Simulation summary

According to DFT (r2SCAN), YSc₂InN₄ (space group R3m) (+0.75% equibiaxial strain in (0001)) (remark: doubtful) has a directional harmonic mean hole mass ⟨1/mh*⟩⁻¹ of 0.574 m0. At the PBE+D3(BJ) level, rubidium auride (space group Pm-3m) shows an atomic volume of 33.7 Å3/atom. Measurements on it find a volume of 34.64 Å³/atom (diffraction). At the HSE06@PBE level, cubic CsO₄Cl (+1.2% equibiaxial strain in (111)) shows a theoretical band gap of 7.18 eV. At the DFT (PBEsol) level, GaScO₃ (space group R-3c) (at the lattice parameters of InScO₃) shows a mean nearest-neighbour distance of 1.911 Å and a mean Ga-site bond distance (CN = 3) of 1.846 Å.